Computed values

VPtTe4 (P2/m), at 4 GPa by r2SCAN+rVV10 → density of electronic states g(E) within roughly 0.2 eV on either side of the Fermi level 0.411 states/eV per atom, spin polarization near the Fermi level 24.95 %, maximum site-projected spin moment 1.820 Bohr magnetons
Mn₂BiBr (R3m) by GGA-PBEsol → net magnetization 0.08 μ_B/atom
PtFe (Pm3̄m), at the lattice parameters of CoFe by RPBE+SOC → density of electronic states g(E) within roughly 0.2 eV on either side of the Fermi level 1.288 states/eV per atom, average Fermi velocity 3.246 10⁵ m/s, maximum site-projected spin moment 2.479 Bohr magnetons [experiment: unstrained PtFe (chemically ordered): ordered moment = 2.8 μB (for Fe, neutron diffraction)]
ordered In₀.₅Al₀.₅P (P4̄m2) by HSEsol → theoretical E_g 2.05 eV [experiment: In0.5Al0.5P (zincblende random alloy, F-43m): smallest direct gap = 2.6 eV (film, low-temperature optical absorption)]
Mg₄ReN₄ (P4̄3m), -1.5% (001) biaxial strain by MACE-MPA-0 (machine-learned potential) → volume per atom 12.4 Å3/atom
Mn₅Zn₅B₂ (C2) by GGA-PBE → a-axis lattice constant 10.54 angstrom, b-axis lattice constant 10.79 angstrom, unit-cell parameter c 7.387 angstrom, β (conventional cell) 134.3 deg
ordered In₀.₂₅Ga₀.₇₅Se₀.₇₅S₀.₂₅ (P3m1) by r2SCAN+rVV10 → hole effective mass (harmonic mean over directions) 0.339 m0, Hill-averaged shear modulus G_H 18.79 GPa, Young's modulus E in the Hill approximation 46.99 GPa, C11 96.58 GPa, C12 27.96 GPa
FePtNi6 (Fm-3m), -4.5% uniaxial strain along [111] by GGA-PBEsol → volume per atom 11.0 Å3/atom